1. Ta2NbC3 [P-6m2, no. 187]: r²SCAN length of lattice vector a 3.711 angstrom, unit-cell parameter c 13.21 angstrom
2. rock-salt LaO [Fm-3m, no. 225]: GGA-PBEsol length of lattice vector a 5.098 angstrom; vs experimental value: a = 5.144 Å (powder)
3. ordered In1.5Al0.5O3 [R3, no. 146], Cd_In (site 3 of 3), substituted fraction x = 1/12: r²SCAN length of lattice vector a 5.338 angstrom, unit-cell parameter c 14.13 angstrom, average nearest-neighbor distance at the 6-coordinate dopant site 2.296 angstrom, relative variation of the volume per atom 0.461 %
4. GaAl2As3 [P3m1, no. 156]: r²SCAN length of lattice vector a 4.014 angstrom, unit-cell parameter c 9.818 angstrom
5. MnP-type PtGe: DFT-LDA length of lattice vector a 5.699 angstrom, b 3.670 angstrom, unit-cell parameter c 6.049 angstrom, density ρ 14.05 g/cc, mean nearest-neighbour (NN) spacing 2.467 angstrom, smallest interatomic separation 2.467 angstrom; vs experimental value: a = 5.719, b = 3.697, c = 6.084 Å (diffraction, on the paper's own axes)
6. Ge3Si3N8 [P-6], Al substituting for Si, 1 in 6: GGA-PBE length of lattice vector a 7.943 angstrom, unit-cell parameter c 3.029 angstrom, average nearest-neighbor distance at the 4-coordinate dopant site 1.852 angstrom, relative variation of the volume per atom 1.810 %
7. ScZrCo4 [F-43m], Pd substituting for Co, 1 in 16: GGA-PBEsol (remark: doubtful) length of lattice vector a 6.837 angstrom, relative variation of the volume per atom 3.121 %
8. ZrTe2 [P-3m1, no. 164], Br_Te, biaxial ε∥ = -0.75% on (0001), 5.56% Br: PBE+D3(BJ) length of lattice vector a 3.846 angstrom, unit-cell parameter c 6.589 angstrom, average nearest-neighbor distance at the 3-coordinate dopant site 2.803 angstrom, relative variation of the volume per atom 0.361 %
9. GeSe, Cl_Se in a sheet, in-plane biaxial strain ε = -1%, substitution fraction 1/16: GGA-PBE length of lattice vector a 3.625 angstrom, thickness between the outermost atoms 2.030 angstrom, average nearest-neighbor distance at the 3-coordinate dopant site 2.681 angstrom, ΔA_atom/A_atom 0.000 %
10. Al2Bi2Te3 [R-3m, no. 166], Se_Te (3-fold site), substituted fraction x = 1/12: GGA-PBEsol length of lattice vector a 4.058 angstrom, unit-cell parameter c 41.51 angstrom, average nearest-neighbor distance at the 3-coordinate dopant site 2.543 angstrom, relative variation of the volume per atom -1.083 %
11. Ga3P2Sb [P3m1, no. 156]: GGA-PBEsol length of lattice vector a 3.989 angstrom, unit-cell parameter c 19.79 angstrom
12. InGaAl2N4 [P-42m, no. 111], Zn_Al, with 12.5% zinc: GGA-PBE length of lattice vector a 4.620 angstrom, unit-cell parameter c 4.597 angstrom, average nearest-neighbor distance at the 4-coordinate dopant site 2.062 angstrom, relative variation of the volume per atom 1.010 %
13. TiAu4 [C2/m], Nb substituting for Ti, 1 in 6: GGA-PBE length of lattice vector a 9.290 angstrom, b 4.037 angstrom, unit-cell parameter c 6.567 angstrom, average nearest-neighbor distance at the 12-coordinate dopant site 2.903 angstrom, relative variation of the volume per atom 0.445 %
14. Zr2Sn2S7Se [Cm]: r²SCAN length of lattice vector a 12.92 angstrom, b 7.426 angstrom, unit-cell parameter c 7.388 angstrom
15. ordered Sc0.5Al0.5N [P3m1, no. 156], Ca_Sc, substituted fraction x = 1/9: GGA-PBE length of lattice vector a 3.340 angstrom, unit-cell parameter c 5.298 angstrom, average nearest-neighbor distance at the 4-coordinate dopant site 2.244 angstrom, relative variation of the volume per atom 1.714 %
16. Mg3SSeTe [Imm2, no. 44]: GGA-PBEsol length of lattice vector a 4.274 angstrom, b 4.278 angstrom, unit-cell parameter c 17.73 angstrom, density ρ 3.192 g/cc, mean nearest-neighbour (NN) spacing 2.559 angstrom, smallest interatomic separation 2.482 angstrom